Calculated properties

With WC, we obtain for wurtzite GaAs (space group P63mc) a V/N of 23.1 A^3/atom. Experiment gives GaAs (F-43m) a volume of 22.59 Å³/atom (diffraction).
With GFN1-xTB (tight binding), we obtain for RuNi7Si4 (space group P-3m1) (under 5 GPa) a V/N of 12.0 A^3/atom.
Calculations on ordered In0.5Al0.5N (space group Cm) (uniaxial strain ∥ [010]: +2.4%) with DFT (r2SCAN) yield a V/N of 13.0 A^3/atom.
Calculations on ReMoO6 (space group P4/mmm) (under 7.5 GPa) with DFT (r2SCAN) yield a V/N of 13.1 A^3/atom.
Calculations on RhCo (space group P-6m2) (-2.4% (10-10) biaxial strain) with DFT (PBEsol) yield a V/N of 11.9 A^3/atom.
Calculations on BaSrTi2O6 (space group Fm-3m) (-1% uniaxial strain along [110]) with DFT (r2SCAN) yield a V/N of 12.3 A^3/atom.
Calculations on ZrPdSi2 (space group Pmn2_1) (uniaxial strain ∥ [001]: -1%) with DFT (PBEsol) yield a V/N of 15.3 A^3/atom.
Calculations on IrCu2In (space group R3m) (under 2.5 GPa) with DFT-LDA yield a V/N of 13.7 A^3/atom.
Calculations on VNbS4 (space group Cmmm) with MACE-MPA-0 (machine-learned potential) yield a V/N of 19.0 A^3/atom.
With DFT (r2SCAN), we obtain for Ga2AlN3 (space group Imm2) a V/N of 11.0 A^3/atom.
Calculations on InGaAlSb3 (space group P3m1) (uniaxial strain ∥ [11-20]: +1.2%) with DFT (PBE) yield a V/N of 32.8 A^3/atom.
With MACE-MPA-0 (machine-learned potential), we obtain for Cd2HfSnO6 (space group R3) a V/N of 13.5 A^3/atom.
With DFT (PBEsol), we obtain for Pd6Ge2Si (space group P-6) (-2.4% (0001) biaxial strain) a V/N of 14.4 A^3/atom.
With DFT (PBE), we obtain for copper antimony diselenide (CuSbSe2) (space group R3m) a V/N of 26.6 A^3/atom.
With DFT-LDA, we obtain for AlNbN2 (space group R-3m) a V/N of 9.2 A^3/atom.
Calculations on Mg3B5C (space group Amm2) (+1.2% biaxial strain in the (010) plane) with PET-OMAD-S (machine-learned potential) yield a V/N of 9.3 A^3/atom.
Calculations on La2LuTaO7 (space group Cmmm) with MACE-MPA-0 (machine-learned potential) yield a V/N of 14.7 A^3/atom.
With EAM (force field), we obtain for auricupride (AuCu3) (under 8 GPa) a V/N of 12.6 A^3/atom. In experiments on AuCu3 (Pm-3m) at ambient pressure, the volume is 13.08 Å³/atom (diffraction).
Calculations on tungsten (W) (space group Im-3m) with SCAN yield a V/N of 15.5 A^3/atom. In experiments on it, the volume is 15.85 Å³/atom (298 K, diffraction).
With PBE+D3(BJ), we obtain for magnesium iodide (MgI2) (space group R-3m) a V/N of 33.6 A^3/atom. Measurements on MgI2 (P-3m1) find a volume of 34.18 Å³/atom (150 K, diffraction).
Calculations on ordered In0.25Ga0.75S (space group P3m1) (uniaxial strain ∥ [1-100]: -1.5%) with MACE-MPA-0+D3(BJ) (machine-learned potential) yield a V/N of 22.8 A^3/atom.
Calculations on HgZnSSe (space group P3m1) with DFT (PBE) yield a V/N of 25.2 A^3/atom.
With PBE+U, we obtain for Sr2GdAu5S6 (space group C2/m) a V/N of 22.6 A^3/atom.
With DFT (PBEsol), we obtain for B2 PdMn (space group Pm-3m) (remark: not the ground state) a V/N of 14.5 A^3/atom. Experimentally, it has a volume of 15.63 Å³/atom (diffraction).
Calculations on Mn6GaBi (space group P-6m2) with DFT (PBE) yield a V/N of 13.6 A^3/atom.
Calculations on AlSb (space group Pa-3) with DFT (PBEsol) yield a V/N of 26.6 A^3/atom. In the lab, AlSb (F-43m) shows a volume of 28.86 Å³/atom (diffraction).
Calculations on Na2CuO2 (space group Immm) with DFT (PBE) yield a V/N of 13.6 A^3/atom.
Calculations on 1T-SnSe2 (space group P-3m1) with MACE-MPA-0+D3(BJ) (machine-learned potential) yield a V/N of 25.8 A^3/atom. Experiment gives it a volume of 25.73 Å³/atom (diffraction).
Calculations on BaSrZrHfO6 (space group Pmmm) (under 2.5 GPa) with DFT (PBEsol) yield a V/N of 14.0 A^3/atom.
Calculations on copper indium oxide (CuInO2) (space group P3m1) with r²SCAN+D3(BJ)-ATM yield a V/N of 13.6 A^3/atom. Measurements on CuInO2 (R-3m) find a volume of 13.60 Å³/atom (diffraction).
Calculations on InGaSb2 (space group P3m1) (-2% uniaxial strain along [1-100]) with DFT (PBE) yield a V/N of 32.9 A^3/atom.
With DFT (PBE), we obtain for InGa2AlAs4 (space group Cm) a V/N of 25.3 A^3/atom.